{"formula": "Ba2TiO4", "sg": "I4/mmm", "xc": "PW91", "V/N [Å³/atom]": 16, "experiment": "Ba2TiO4 (P21/c): volume = 17.61 Å³/atom (diffraction)"}
{"formula": "ordered CaMg1.75Zn0.25", "sg": "Amm2", "case": "(001) biaxial strain, ε = +2%", "xc": "DFT (LDA)", "V/N [Å³/atom]": 26}
{"formula": "WMo2CrN4", "sg": "P-3m1", "xc": "DFT (LDA)", "V/N [Å³/atom]": 9}
{"formula": "Ti4NbN5", "sg": "R-3m", "xc": "rev-vdW-DF2", "V/N [Å³/atom]": 10}
{"formula": "Au7Ag", "sg": "Pmmm", "xc": "PBE+D3(BJ)+SOC", "V/N [Å³/atom]": 17}
{"formula": "YN (yttrium nitride)", "sg": "P-6m2", "xc": "WC", "V/N [Å³/atom]": 14, "experiment": "YN (Fm-3m): volume = 14.65 Å³/atom (diffraction)"}
{"formula": "Pt4SiGe3", "sg": "Pm", "case": "-0.5% biaxial strain in the (100) plane", "xc": "DFT (PBEsol)", "V/N [Å³/atom]": 16}
{"formula": "simple cubic antimony", "xc": "DFT (PBE)", "V/N [Å³/atom]": 30, "experiment": "volume = 31.55 Å³/atom (diffraction)"}
{"formula": "B1 titanium carbide", "case": "under 9 GPa", "xc": "MEAM (force field)", "V/N [Å³/atom]": 10, "experiment": "TiC (Fm-3m) at ambient pressure: volume = 10.13 Å³/atom (diffraction)"}
{"formula": "Na2Ge2Br3I3", "sg": "Pmmm", "case": "under 1.5 GPa", "xc": "DFT (PBE)", "V/N [Å³/atom]": 35}
{"formula": "Li3N", "sg": "P6/mmm", "xc": "BLYP", "V/N [Å³/atom]": 11, "experiment": "volume = 11.36 Å³/atom (diffraction)"}
{"formula": "Nb2Si3C3Sn2", "sg": "R3m", "xc": "DFT (LDA)", "V/N [Å³/atom]": 15}
{"formula": "Fe3CdSn", "sg": "R3m", "xc": "DFT (PBE)", "V/N [Å³/atom]": 16}
{"formula": "TaNbCN", "sg": "R3m", "case": "+2% biaxial strain in the (0001) plane", "xc": "MACE-MPA-0 (machine-learned potential)", "V/N [Å³/atom]": 11}
{"formula": "Si2CGe", "sg": "P3m1", "case": "at 8 GPa", "xc": "DFT (PBE)", "V/N [Å³/atom]": 14}
{"formula": "GeO2 (germanium dioxide)", "sg": "C222_1", "xc": "PET-OMat-S (machine-learned potential)", "V/N [Å³/atom]": 17, "experiment": "GeO2 (P42/mnm): volume = 9.26 Å³/atom (diffraction)"}